DFT-PBE run on monoclinic ordered W0.75Mo0.25Ge0.75Si1.25 in No. 8, under uniaxial strain of +0.8% in the [001] direction finished: average volume per atom = 14.4 Å³ per atom
DFT-PBEsol run on Ga3AlN2As2 in Cmm2, +1% biaxial strain in the (001) plane finished: average volume per atom = 16.3 Å³ per atom
DFT-PBEsol run on HfN in P63/mmc, +2.4% uniaxial strain along [0001] finished: average volume per atom = 11.6 Å³ per atom; vs observed: unstrained HfN (Fm-3m): volume 11.53 Å³/atom (diffraction)
DFT-PBEsol run on TaW2O8 in Amm2 finished: average volume per atom = 11.6 Å³ per atom
DFT-r2SCAN run on tetragonal CaCdO2 in No. 123 finished: average volume per atom = 13.4 Å³ per atom
DFT-PBEsol run on orthorhombic KTiOSe in No. 25, biaxial ε∥ = -1.5%, (100) plane finished: average volume per atom = 22.6 Å³ per atom
PBE+D3(BJ) run on hexagonal ordered GaSe0.5S0.5 in No. 187 finished: average volume per atom = 23.1 Å³ per atom
DFT-PBEsol run on tetragonal BaPbSn2O6 in No. 123 finished: average volume per atom = 13.8 Å³ per atom
MACE-MPA-0 (machine-learned potential) run on monoclinic CdMg5O6 in No. 8 finished: average volume per atom = 12.9 Å³ per atom
PET-OMAD-S (machine-learned potential) run on monoclinic ordered Pt2Ge0.25Si0.75 in No. 10, biaxial ε∥ = +1%, (001) plane finished: average volume per atom = 15.7 Å³ per atom
DFT-PBE run on rhombohedral ordered Mg0.5Zn0.5O in No. 160, biaxial ε∥ = +2%, (10-10) plane finished: average volume per atom = 12.5 Å³ per atom
DFT-PBE run on orthorhombic ordered Zr0.5Hf0.5TaN2 in No. 65, under 3 GPa finished: average volume per atom = 11.2 Å³ per atom
DFT-PBEsol run on Ga2AlP2Sb in Imm2, -2.25% biaxial strain in the (001) plane finished: average volume per atom = 22.3 Å³ per atom
PET-OMat-S (machine-learned potential) run on NiGa2O4 in R3m finished: average volume per atom = 10.7 Å³ per atom
MACE-MPA-0+D3(BJ) (machine-learned potential) run on orthorhombic ordered Sc2Hf0.5Zr0.5O5 in No. 38 finished: average volume per atom = 13.6 Å³ per atom
GFN1-xTB (tight binding) run on trigonal Al3P2As in No. 164 finished: average volume per atom = 17.0 Å³ per atom